Computed values

When LaOs2Cd2C [No. 123] is calculated with r2SCAN, the atomic volume is 18.0 Å^3/atom.

Experiment gives NaS (R-3m) a volume of 26.23 Å³/atom (diffraction). When disodium disulfide [No. 64] is calculated with HSE06, the atomic volume is 23.3 Å^3/atom.

We ran PBEsol+SOC on FrMnSb [No. 129] and found that its largest local spin magnetic moment μ_spin is 3.758 μB and its largest orbital moment magnitude on any atom is 0.046 μB.

When PtAs [No. 194] is calculated with HSE06, the theoretical band-gap energy is 0.00 eV.